{"formula": "Al3As2P", "sg": "I-4m2", "xc": "SevenNet-l3i5 (machine-learned potential)", "frequency of the lowest Γ-point optical mode (negative values denote imaginary frequencies) [cm^-1]": 94.09}
{"formula": "InGaAl2N4", "sg": "P-6m2", "case": "at 6 GPa", "xc": "r2SCAN", "CBM effective mass [m_e]": 0.21}
{"formula": "HfO4Si", "sg": "Cmmm", "case": "+2.4% equibiaxial strain in (100)", "measured": "unstrained HfO4Si (I41/amd): volume 10.73 Å³/atom (diffraction)", "xc": "PBE", "cell volume per atom [Å^3/atom]": 10.7}
{"formula": "ClIn", "sg": "I4/mmm", "xc": "LDA", "remark": "doubtful: the cell is unstable against strain in DFT", "second-order elastic constant C11 [GPa]": 26.26, "second-order elastic constant C12 [GPa]": 23.81, "second-order elastic constant C13 [GPa]": 12.78, "second-order elastic constant C33 [GPa]": 18.48, "second-order elastic constant C44 [GPa]": -7.10}
{"formula": "Al2Ba3Si2", "sg": "Immm", "measured": "volume 29.86 Å³/atom (diffraction)", "xc": "PET-OMAD-S (machine-learned potential)", "cell volume per atom [Å^3/atom]": 30.2}
{"formula": "LuO7Si2Y", "sg": "C2/m", "case": "-1% equibiaxial strain in (100)", "xc": "r2SCAN+rVV10", "hole eff. mass (directional harmonic avg.) [m_e]": 2.776}
{"formula": "Mn2O8Se3", "sg": "C2/c", "xc": "PBE+U", "unit-cell edge length a [Å]": 13.19, "length of lattice vector b [Å]": 5.523, "lattice constant c [Å]": 12.07, "angle β between the conventional lattice vectors a and c [°]": 99.90}
{"formula": "defect chalcopyrite Ga2S4Zn", "measured": "a = 5.27, c = 10.4 Å, density 3.8 g/cm³ (defect chalcopyrite, structure uncertain)", "xc": "r2SCAN+D3(BJ)", "unit-cell edge length a [Å]": 5.269, "lattice constant c [Å]": 10.33, "volumetric mass density [g/cm^3]": 3.857, "average nearest-neighbour interatomic distance [Å]": 2.285, "minimum pair distance r_min around Ga sites [Å]": 2.277}